crystal & symmetry & measured & functional & result \\
\hline
MgKP & P4/nmm & - & r²SCAN+rVV10 & pressure dependence of the mean index of refraction d⟨n⟩/dP -3.37 10⁻³ per GPa; max. stress optical coefficient (SOC) 15.3 per TPa; max. AOFM for longitudinal acoustic waves 6.09 10⁻¹⁵ s³/kg; Brillouin figure (n⁷p²/ρv)_max 43.0 10⁻⁹ m² s/kg \\
IrBe2Al & Fm-3m & - & r²SCAN & B0 189 GPa \\
ZrGeSb & P4/nmm & - & r²SCAN & calculated density 7.46 g cm⁻³; E_hull (compound itself excluded from the hull) -15 meV/atom; E_coh 4.68 eV/atom; density of states at the Fermi level 0.32 per eV per atom \\
In2BaCl6 & R-3 & - & PBEsol & atomic volume 37.7 A^3/atom \\
rhombohedral lead zirconate & R3m & PbZrO3 (Pbam): volume 14.27 Å³/atom (100 K, diffraction) & PBEsol & atomic volume 14.5 A^3/atom \\
Ba3Hf3O12B2 & P-62m & - & r²SCAN & total (electronic + ionic) dielectric constant 19.5 \\
AgAcBaO3 & Pmmn & - & r²SCAN & calculated density 7.43 g cm⁻³; E_hull (compound itself excluded from the hull) 92 meV/atom; E_coh 5.26 eV/atom \\
SnPbBaO3 & P21/m & - & r²SCAN & total magnetic moment per atom 0.00 μB/atom \\
Cu3ZrSi2 & P4/nmm & - & r²SCAN & atomic volume 14.1 A^3/atom \\
ZnNaAs & P4/nmm & - & time-dependent LDA & energy loss at the strongest EEL peak by time-dependent density functional theory 13.9 eV \\
InCuSiO4 & I-4 & - & r²SCAN & formation energy from the elements -1.88 eV/atom \\
PtNiBa2O6 & P-3m1 & - & HSE06 & calculated bandgap 2.48 eV \\